Simulation summary

| compound | symmetry | case | lab value | method | remark | magnetic moment [μ_B/atom] |
|---|---|---|---|---|---|---|
| NiPd5 | R32 | - | - | r2SCAN meta-GGA | - | 0.4 |
| LaPdMnGe2 | I-4m2 | - | - | HSE06 hybrid DFT | - | 0.9 |
| Al3CoSn2Zr3(10-10) | P-62m | 18.1 Å thick | - | HSE06 hybrid DFT | - | 0.1 |
| CeIr2Sn2 | P4/nmm | - | - | DFT-LDA | - | 0.1 |
| MnO5Se2(001) | C2/c | 5.1 Å thick | - | GGA-PBEsol | - | 0.6 |
| CsCl-type neptunium monoarsenide | Pm-3m | - | - | OFR2 | - | 2.0 |
| Pu2AsP | P4/mmm | - | - | HSE12s | - | 2.5 |
| Ag5Ni3Pt | Imm2 | - | - | GGA-PBEsol | - | 0.1 |
| Ce4Cu4O4S3Te | I4mm | - | - | GGA-PBEsol | - | 0.2 |
| CoAu3Ni3 | Imm2 | - | - | GGA-PBEsol | - | 0.4 |
| K2VBr6 | Fm-3m | (111) surface, 5.9 Å film | - | r2SCAN meta-GGA | - | 0.1 |
| Cs4O4Ru | I4/m | - | - | r2SCAN meta-GGA | not the ground state | 0.2 |
| Cu2HfSc3(110) | P4mm | 9.0 Å thick | - | GGA-PBEsol | - | 0.0 |
| FePd2Ni5 | I4/mmm | - | - | GGA-PBEsol | - | 0.8 |
| NbCrPt14 | P-1 | - | - | GGA-PBEsol | - | 0.1 |
| Al2O5V | Cmcm | - | - | r²SCAN+D3(BJ)-ATM | - | 0.1 |
| D022 Pt3V | I4/mmm | - | saturation moment per atom 0.025 μB (4.2 K, high-field magnetization to 150 kOe) | optB88-vdW | - | 0.2 |
| AlCuMnPt | - | film, in (110) orientation,, thickness t ≈ 11 Å | - | HSE06 hybrid DFT | - | 1.1 |
| As2Cu2U | P-3m1 | - | - | rVV10 | - | 0.4 |
| C3Nb4V2 | - | film, in (10-10) orientation,, ~9 Å thick ({11-20} of the parent hexagonal lattice), outermost Nb replaced by Ta | - | HISS | - | 0.2 |
| CrF6Sr | R-3m | - | - | GGA-PBEsol | - | 0.2 |
| CrZnZr2(110) | P4/mmm | 9.2 Å thick | - | r²SCAN+rVV10 | - | 0.4 |
| CuO6RhSr2 | - | film, in (100) orientation,, roughly 10 Å in thickness, outermost O sites occupied by S | - | r2SCAN meta-GGA | - | 0.2 |
| CoCu4(0001) | R-3m | 10.3 Å thick | - | GGA-PBEsol | - | 0.3 |